compound	symmetry	system	theory	remark	result	lab value
BaCaSn2O6	I-42m	-	PBEsol	-	calculated band gap 1.6 eV	-
CaMg2Sb2	P-3m1	under biaxial strain of -0.75% in the (0001) plane	PBEsol	-	lowest optical phonon at the zone centre (negative if imaginary) 78.61 cm⁻¹; mean electronic relative permittivity 10.71; long-wavelength refractive index (mean over directions) 3.272	-
ZnRuAs2	R3m	-	MACE-MPA-0 (machine-learned potential)	-	elastic constant C44 9.14 GPa; Poisson's ratio (Hill average) 0.446; longitudinal speed of sound in a polycrystal 3.499 km/s; transverse speed of sound in a polycrystal 1.095 km/s; elastic Debye temperature 132.5 K	-
PbRuO3	Pm-3m	under 10 GPa	MACE-MPA-0 (machine-learned potential)	-	volume 12 Å³/atom	-
KYSn2O6	P4/mmm	-	PBEsol	-	density 5.876 g/cm³; mean distance to the nearest neighbour 2.169 Å; lattice constant a 4.011 Å; lattice constant c 8.105 Å; mean distance from the Sn site to its 6 nearest neighbours 2.033 Å	-
ZrHfTi2O8	P-1	under biaxial strain of -2% in the (001) plane	PBE	-	volume 11 Å³/atom	-
SnSi5C4Ge2	P3m1	-1.5% uniaxial strain along [1-100], other dimensions held	PBE	-	mean distance to the nearest neighbour 1.982 Å; shortest distance from Sn to its first shell of neighbours 2.118 Å; longest distance from Sn to its first shell of neighbours 2.121 Å	-
L10 MnGa	-	under 6 GPa	AM05	-	calculated band gap 0.0 eV	-
cubic perovskite barium zirconate	-	-	PBEsol	without LO-TO splitting	top optical phonon 502 cm-1	highest zone-centre phonon = 520 cm⁻¹ (cubic perovskite, ceramic, IR spectroscopy)
CaSe3	Pmm2	-	PBEsol	-	volume 25 Å³/atom	-
WMoTe4	P-6m2	-	SCAN	-	mean electron mass 0.51 m_e	-
tungsten phosphide	P-6m2	-	PBE	-	lowest optical phonon at the zone centre (negative if imaginary) 388.3 cm⁻¹	-
gadolinium orthogallate	R-3c	-	SevenNet-0 (machine-learned potential)	-	energy of formation -2.7 eV/atom	-
NiAgCu4Al2	R3m	+1.6% uniaxial strain parallel to [11-20]	PBEsol	-	density of states within about 0.2 eV of the Fermi level 0.310 states/eV per atom; energy relative to the unstrained cell 0.514 meV/atom; uniaxial stress, positive in tension 1.277 GPa	-
Co3ZnF8	P2/m	-1.5% uniaxial strain parallel to [010]	PBEsol	-	net moment 0.8 μB/atom	-
Ba3Fe4As4	Pmmm	-	PBE	-	largest spin moment on one atom 2.660 μB	-